GGA-PBEsol predicts that MgCdZnO3 (magnesium cadmium zinc oxide) in P3m1 (biaxial ε∥ = -1%, (11-20) plane) has a V/N of 10.6 Å3/atom. r2SCAN+rVV10 predicts that SnGe (tin germanide) in F-43m (under 2 GPa pressure) has a V/N of 27.6 Å3/atom. r²SCAN predicts that cubic GeTe has a V/N of 26.3 Å3/atom. Experimentally, it has a volume of 26.81 Å³/atom (diffraction). GGA-PBE gives TaWMoRu intermetallic in F-43m (biaxial ε∥ = +1%, (001) plane) a V/N of 16.2 Å3/atom.